First-principles data

NbTaCo (space group Imma), constrained to the NbTaV lattice by WC => net magnetic moment μ 0.16 μ_B/atom
Fe<sub>4</sub>Al<sub>3</sub> (space group I4/mmm), [001] axis strained uniaxially by +4.5% by GGA-PBEsol => net magnetic moment μ 1.01 μ_B/atom
MnW3B8 (space group Fmmm) by r²SCAN (remark: not the ground state) => net magnetic moment μ 0.35 μ_B/atom
inverse Heusler Ti<sub>2</sub>CoGa by LDA => net magnetic moment μ 0.48 μ_B/atom
CoNi7 (space group Fm-3m) by r²SCAN => net magnetic moment μ 0.90 μ_B/atom
Sr<sub>2</sub>TiRuO<sub>6</sub> (space group I4/m), pressure: 10 GPa by TM => net magnetic moment μ 0.20 μ_B/atom
HfFe<sub>4</sub>Au (space group F-43m) by SCAN+rVV10 => net magnetic moment μ 1.54 μ_B/atom
Fr2MoCuI6 (space group Fm-3m), at 1 GPa by GGA-PBEsol (remark: not the ground state) => net magnetic moment μ 0.30 μ_B/atom
tetrataenite (NiFe), shear strain of +2.4% between the [001] and [100] directions by LDA => net magnetic moment μ 1.47 μ_B/atom [observed: unstrained Fe0.5Ni0.5 (alloy, Fm-3m): saturation moment per atom = 1.69 μB (experimental value quoted from Swartzendruber et al.)]
YNi<sub>2</sub>Al<sub>3</sub> (space group P6/mmm), constrained to the YPd<sub>2</sub>Al<sub>3</sub> lattice by GGA-PBEsol => net magnetic moment μ 0.00 μ_B/atom
Rh2Ni3 (space group Immm), -1.5% biaxial strain in the (100) plane, other dimensions held by r²SCAN+rVV10 => net magnetic moment μ 0.89 μ_B/atom
NdCuP<sub>2</sub> (space group I-4m2) by r²SCAN => net magnetic moment μ 0.78 μ_B/atom
IrNiCu (space group P3m1), constrained to the CoNiCu lattice by optB88-vdW => net magnetic moment μ 0.18 μ_B/atom
FeIn (space group P6/mmm) by SCAN+rVV10 => net magnetic moment μ 1.18 μ_B/atom
NiO (space group R-3m), -2.25% uniaxial strain along [11-20], other dimensions held by WC+U => net magnetic moment μ 0.00 μ_B/atom
YCuMnGe<sub>2</sub> (space group I-4m2), [110] axis strained uniaxially by -0.75% by r²SCAN+rVV10 => net magnetic moment μ 0.74 μ_B/atom
FeGe<sub>2</sub> (space group I4/mcm), pressure: 6 GPa by HSE06 => net magnetic moment μ 0.68 μ_B/atom
MnFe<sub>2</sub>ZnN (space group P4/mmm) by SCAN => net magnetic moment μ 1.62 μ_B/atom
Pb<sub>2</sub>FeNbO<sub>6</sub> (space group Fm-3m) by WC (remark: not the ground state) => net magnetic moment μ 0.49 μ_B/atom
InFeBr<sub>6</sub> (space group P-1) by GGA-PBEsol => net magnetic moment μ 0.00 μ_B/atom
Sr<sub>2</sub>FeTaO<sub>6</sub> (space group Fm-3m) by SCAN (remark: not the ground state) => net magnetic moment μ 0.50 μ_B/atom
NaTiSe2 (space group I-4m2) by GGA-PBEsol => net magnetic moment μ 0.24 μ_B/atom
Fe<sub>3</sub>Cu<sub>3</sub>Sb<sub>2</sub>As (space group P-6) by optB88-vdW (remark: not the ground state) => net magnetic moment μ 0.86 μ_B/atom
Fe<sub>5</sub>Ga (space group Cmmm), (001) plane strained biaxially by -0.8% by r²SCAN+rVV10 => net magnetic moment μ 2.18 μ_B/atom
Ce<sub>2</sub>O<sub>2</sub>Te (space group P-3m1) by LDA+U => net magnetic moment μ 0.40 μ_B/atom
MnCo<sub>2</sub>Ge (space group Fm-3m), pressure: 10 GPa by MS2 => net magnetic moment μ 1.25 μ_B/atom [observed: MnCo2Ge (Fm-3m) at ambient pressure: saturation moment per atom = 1.278 μB (saturation magnetisation)]
NbMoSeTe3 (space group P3m1), +1.5% biaxial strain in the (0001) plane by r²SCAN => net magnetic moment μ 0.14 μ_B/atom
Cr<sub>2</sub>AlC (space group C2/m) by GGA-PBEsol => net magnetic moment μ 0.33 μ_B/atom
L12 Co<sub>3</sub>Al by GGA-PBEsol => net magnetic moment μ 0.95 μ_B/atom
Sr<sub>2</sub>CoAuO (space group P4/mmm) by LDA => net magnetic moment μ 0.14 μ_B/atom
MnCo<sub>2</sub>Ga<sub>3</sub> (space group P4/mmm), (110) biaxial strain, ε<sub>∥</sub> = -3.6%, ε<sub>⊥</sub> = 0 by GGA-PBEsol => net magnetic moment μ 0.37 μ_B/atom
L21 VFe<sub>2</sub>Si, pressure: 7.5 GPa by r²SCAN+SOC => net magnetic moment μ 0.22 μ_B/atom